diamond-cubic germanium (using the r²SCAN-relaxed structure) was studied in G0W0@r2SCAN, plus r2SCAN's shift by spin-orbit coupling, where its computed band gap equals 0.68 eV.
Within DFT-HSE06, thenardite (Na2SO4) in Fddd is found to have a computed least direct gap of 7.02 eV.
Within r2SCAN0, wolframite indium tantalate is found to have an elastic constant C33 of 340 GPa, an elastic constant C44 of 86.0 GPa and an elastic constant C66 of 83.2 GPa.
Within BLYP, hexagonal iron germanide in P6/mmm is found to have a spin moment of Fe of 1.58 μB. Experimentally, FeGe (P6/mmm) has an ordered moment of 1.67 μB (hexagonal, for Fe, 4.2 K).
Within r2SCAN+D4, Tb3Fe5O12 garnet is found to have an isotropic shear modulus of 77.0 GPa, an isotropic Young's modulus of 201 GPa, an isotropic Poisson's ratio of 0.306, an elastic constant C11 of 279 GPa, an elastic constant C12 of 120 GPa and an elastic constant C13 of 120 GPa.
Within revPBE, LiEuPSe4 in Ama2 (remark: in its own antiferromagnetic order) is found to have a net moment of 0.00 μB/atom.
zinc-blende indium phosphide was studied in r2SCAN+rVV10, where its elastic constant C33 equals 99.7 GPa, its elastic constant C44 equals 45.7 GPa and its elastic constant C66 equals 45.7 GPa. In experiments on InP (F-43m), the C44 is 46 GPa (cubic ZnS structure).
monoclinic chromium(III) chloride was studied in r2SCAN+U+rVV10, where its volume equals 22.3 Å³/atom. Measurements on CrCl3 (P3212) find a volume of 22.60 Å³/atom (diffraction).
lead in Fm-3m was studied in r2SCAN, at 300 K with vibrations, where its volume equals 32.1 Å³/atom. In the lab, it shows a volume of 30.33 Å³/atom (diffraction).
2H-molybdenum diselenide (using the r2SCAN-rVV10 relaxed structure) was studied in HLE17, where its computed band gap equals 1.06 eV. When it is measured, the band gap is 1.1 eV (n-type).
iodine monochloride in P21/c was studied in revPBE+D3, where its computed least direct gap equals 1.72 eV.
Within r2SCAN+D3, A15 Nb3Sn in Pm-3n is found to have an energy of formation of -0.25 eV/atom. In the lab, NbSn0.3333 (alloy, Pm-3n) shows a formation enthalpy of -21.59 kJ/mol (298 K, Knudsen effusion mass spectrometry at high temperature).